compound	symmetry	case	method	cell volume per atom [Å^3/atom]	observed
CuAu3Ag2In4Sn2	Pmm2	-	PBEsol	22	-
W3Co3Al2	R32	-	r²SCAN	13	-
Hg2MnPN4	Fmm2	-	PBEsol	13	-
Ti2CuAl	Pmmm	(001) biaxial strain, ε = -1.5%	r²SCAN	15	-
NpOs2Si2	I4/mmm	-	PET-OMat-S (machine-learned potential)	17	-
corundum-type Mg4Ta2O9	P-3c1	-1% biaxial strain in the (11-20) plane	SevenNet-l3i5 (machine-learned potential)	11	unstrained Mg4Ta2O9 (P-3c1): volume = 10.82 Å³/atom (diffraction)
SrAu2GeO4	I222	-3% strain applied along the [010] axis	PET-MAD-S 1.6 (machine-learned potential)	17	-
TiNb5B3	R3	-	r²SCAN	15	-